First-principles data

Q: What does r2SCAN give for InBe2Zr2 (P4/mbm, no. 127) (ISPIN = 1)?
A: The atomic volume is 16.7 Å3/atom.

In experiments on Zn2TiO4 (P4322), the volume is 10.81 Å³/atom (diffraction).
Q: What does r2SCAN give for Zn2TiO4 (P4322)?
A: The atomic volume is 10.8 Å3/atom.

Q: What does r2SCAN give for Sn5TiU3 (P63/mcm, no. 193)?
A: The atomic volume is 25.2 Å3/atom.

Task: estimate the r2SCAN result for ZrMg31C48 (Cm, no. 8).
Answer: atomic volume 10.9 Å3/atom

Q: What does r2SCAN give for Ti4Ca4O11 (P1, no. 1)?
A: The atomic volume is 11.9 Å3/atom.

Task: estimate the r2SCAN result for InAu3Mg2Ac3 (Amm2, no. 38).
Answer: atomic volume 27.4 Å3/atom

Q: What does r2SCAN give for AuKBr3 (Pm-3m, no. 221)?
A: The atomic volume is 30.5 Å3/atom.

Task: estimate the PBEsol result for Sn16Zn15OsSb32 (P-4, no. 81).
Answer: atomic volume 31.0 Å3/atom